Simulation summary

Compound & Space group & System & Theory & Remark & Result & experiment \\
\hline
MgZr$_2$Au$_3$ & P4/mmm & with the lattice vectors of MgTi$_2$Au$_3$ & LDA & - & D(E) averaged from about 0.2 eV below to about 0.2 eV above E$_F$ 0.676 states/eV per atom & - \\
MoTe$_2$ (molybdenum ditelluride) & P$\bar{6}$m2 & (0001) biaxial strain, ε = +1% & HSE06 & - & calculated direct gap E$_g$,dir 1.455 eV & unstrained MoTe2 (P63/mmc): smallest direct gap = 1.03 eV (room-temperature photoluminescence) \\
NbMoGe$_4$ & C2/m & - & r²SCAN+SOC & - & average volume per atom 15.6 A^3/atom & - \\
Zn$_2$CuAl & Cmmm & - & PBEsol & - & E$_{form}$ -0.02 eV atom⁻¹ & - \\
NaLiCdO$_2$ & C2/m & (001) biaxial strain, ε = +2.25% & EV93 & - & calculated direct gap E$_g$,dir 1.458 eV & - \\
Hf$_2$ZrAl$_3$ & Cmmm & - & PBEsol & - & D(E) averaged from about 0.2 eV below to about 0.2 eV above E$_F$ 0.743 states/eV per atom; modulus of rigidity (Hill average) 63.03 GPa; Young's modulus (Voigt–Reuss–Hill average) 159.8 GPa; VRH Poisson's ratio 0.268; isotropic aggregate V$_P$ 5.001 km/s; polycrystalline transverse sound velocity 2.817 km/s & - \\
Ti2Sn3S10 & P-3m1 & - & optB88-vdW & - & calculated direct gap E$_g$,dir 0.583 eV & - \\
Cs$_2$Sn$_2$Cl$_5$I & Amm2 & (001) biaxial strain, ε = -1% & PBEsol & without LO-TO splitting & highest Γ-point phonon frequency 230 cm⁻¹ & - \\
Rb$_2$AuBr & P4/mmm & - & r2SCAN & - & electron effective mass 0.42 mₑ & - \\
RbNa$_2$SbO$_4$ & I$\bar{4}$2m & - & r2SCAN & - & calculated direct gap E$_g$,dir 3.434 eV & - \\
CuAlCOCl$_4$ & P$\bar{1}$ & -1% uniaxial strain parallel to [100] & r²SCAN+D3(BJ) & - & min. optical phonon freq. at Γ (imag. as negative) 35.57 cm⁻¹ & - \\
Mg$_2$NiN$_2$ & Fmmm & - & r2SCAN & - & highest Γ-point phonon frequency of the simulation cell 787.6 cm⁻¹; largest local magnetic moment (spin contribution) 1.175 μ_B & - \\